Formula & Symmetry & Method & Remark & Result & measured \\
\hline
InPb5Cs6Br18 & P21 & r2SCAN+rVV10 & - & highest magnetic moment on any atom 0.18 μB; Js 0.00 T; E(lowest non-FM order) − E(FM) -11 meV per magnetic atom & - \\
Fe3Te4 & R-3 & r²SCAN & the magnetic order is undecided & highest magnetic moment on any atom 2.67 μB; Js 0.51 T; absolute value of the spin polarization at EF 46 %; E(lowest non-FM order) − E(FM) 3 meV per magnetic atom & - \\
FeRuSi2 & P21 & r²SCAN & - & highest magnetic moment on any atom 2.03 μB; Js 0.00 T; absolute value of the spin polarization at EF 0.00 %; E(lowest non-FM order) − E(FM) -7 meV per magnetic atom & - \\
MnPaSi & Pnma & r²SCAN & - & highest magnetic moment on any atom 3.07 μB; Js 0.00 T; absolute value of the spin polarization at EF 0.00 %; E(lowest non-FM order) − E(FM) -5.6 meV per magnetic atom & - \\
ZnNb5S12 & P2/c & r2SCAN+rVV10 & - & highest magnetic moment on any atom 0.25 μB; Js 0.00 T; E(lowest non-FM order) − E(FM) -7 meV per magnetic atom & - \\
VAlO3 & R-3 & r²SCAN & the magnetic order is undecided & highest magnetic moment on any atom 1.46 μB; Js 0.00 T & - \\
CdMn3Si2O8 & Pmn21 & r2SCAN+U & - & highest magnetic moment on any atom 4.25 μB; Js 0.00 T; E(lowest non-FM order) − E(FM) -15 meV per magnetic atom & - \\
vanadyl molybdate (VMoO5) & Pnma & r2SCAN+U & - & highest magnetic moment on any atom 0.71 μB; Js 0.00 T; E(lowest non-FM order) − E(FM) -2 meV per magnetic atom & VMoO5 (P4/n): ordered moment = 0.41 μB (for V, 2 K, neutron powder diffraction) \\
Ni7Ti9O24 & R3 & r²SCAN & the magnetic order is undecided & highest magnetic moment on any atom 1.62 μB; Js 0.12 T; E(lowest non-FM order) − E(FM) -2 meV per magnetic atom & - \\
AlNiTa & Cmcm & r²SCAN & the magnetic order is undecided & highest magnetic moment on any atom 0.29 μB; Js 0.00 T; absolute value of the spin polarization at EF 0.00 %; E(lowest non-FM order) − E(FM) -3 meV per magnetic atom & - \\
VCu2Br5 & Cm & r²SCAN & - & highest magnetic moment on any atom 2.20 μB; Js 0.12 T; absolute value of the spin polarization at EF 97 %; E(lowest non-FM order) − E(FM) 10 meV per magnetic atom & - \\
Ni7Zn4Te2 & P4mm & r²SCAN & the magnetic order is undecided & highest magnetic moment on any atom 0.19 μB; Js 0.00 T; absolute value of the spin polarization at EF 0.00 %; E(lowest non-FM order) − E(FM) 0.0 meV per magnetic atom & - \\
Zn2Mn5W7Si22 & P4/mmm & r²SCAN & - & highest magnetic moment on any atom 1.16 μB; Js 0.00 T; absolute value of the spin polarization at EF 0.00 %; E(lowest non-FM order) − E(FM) -51 meV per magnetic atom & - \\
Cs2K5Mo3O13 & P2/c & r2SCAN+U & the magnetic order is undecided & highest magnetic moment on any atom 0.93 μB; Js 0.02 T; E(lowest non-FM order) − E(FM) 0.0 meV per magnetic atom & - \\
NiSrSi2O6 & C2/c & r2SCAN+U & - & highest magnetic moment on any atom 1.73 μB; Js 0.00 T; E(lowest non-FM order) − E(FM) -2 meV per magnetic atom & - \\
Fe8Sr8O23 & I4/mmm & r²SCAN & the magnetic order is undecided & highest magnetic moment on any atom 3.70 μB; Js 0.41 T; absolute value of the spin polarization at EF 74 %; E(lowest non-FM order) − E(FM) -48 meV per magnetic atom & - \\